First-principles data

According to LDA+U, iron substituting for ruthenium (Fe_{Ru}) in a sheet of Cl2 O1 Ru1 (under -1% of biaxial strain in its plane, 25% Fe) (remark: doubtful: the k-mesh, or the interpolation on it, may be too coarse) has a work function of 6.45 eV.

Experiment gives S2 Ta1 (P63/mmc) a work function of 5.6 eV. At the PBE+D3(BJ) level, a 2D sheet of S2 Ta1 in R-3m, #166 (3 layers) shows a work function of 5.06 eV.

At the PBE level, a Co1 Ge3 Pd2 Ti3(010) slab in Amm2, #38 (22.9 Å film) shows a work function of 3.89 eV.

At the r2SCAN level, an orthorhombic PtGe(001) slab (15.2 Å film) shows a work function of 4.72 eV.